DFT results

With HISS, we obtain for FePb₂ [Fmmm, no. 69] a magnetic moment of 0.0 μB/atom.
Calculations on Al₃VO₄Cl₄ [Fmm2, no. 42] (on the lattice of Sc3VO4Cl4) with BEEF-vdW yield a magnetic moment of 0.2 μB/atom.
Calculations on CrFe₄Pd [F-43m, no. 216] with MS1 yield a magnetic moment of 2.0 μB/atom.
Calculations on MnCo₂Ga₃ [P4/mmm, no. 123] (-1.2% biaxial strain in the (110) plane) with DFT (LDA) yield a magnetic moment of 0.4 μB/atom.
In the lab, unstrained TiCo2Al (Fm-3m) shows a saturation moment per atom of 0.185 μB. Calculations on Heusler TiCo₂Al [Fm-3m, no. 225] (+2.4% biaxial strain in the (001) plane) with DFT (r2SCAN) yield a magnetic moment of 0.2 μB/atom.
As measured, unstrained Fe3Al (Fm-3m) has a saturation moment per atom of 1.3 μB. Calculations on D03-ordered Fe₃Al (+2.4% biaxial strain in the (111) plane) with r²SCAN+SOC yield a magnetic moment of 1.9 μB/atom.
Calculations on Sc₆TaVO₂ [Fm-3m, no. 225] with r²SCAN+rVV10 yield a magnetic moment of 0.3 μB/atom.
Calculations on CrGa₂S₄ [P-3m1, no. 164] (-1.5% biaxial strain in the (0001) plane) with DFT (r2SCAN) yield a magnetic moment of 0.6 μB/atom.
Measurements on unstrained VPt3 (Pm-3m) find a saturation moment per atom of 0.025 μB (4.2 K, high-field magnetization to 150 kOe). With DFT (PBEsol), we obtain for L12 VPt₃ (+2% uniaxial strain along [111]) (remark: doubtful) a magnetic moment of 0.3 μB/atom.
With DFT (LDA), we obtain for VSnS2Se2 [P-3m1] a magnetic moment of 0.1 μB/atom.
With LAK, we obtain for NaCrTiS₄ [Cm, no. 8] (at 2.5 GPa) a magnetic moment of 0.4 μB/atom.
Calculations on Ti3RhCo2 [P4/mmm] with DFT (LDA) yield a magnetic moment of 0.0 μB/atom.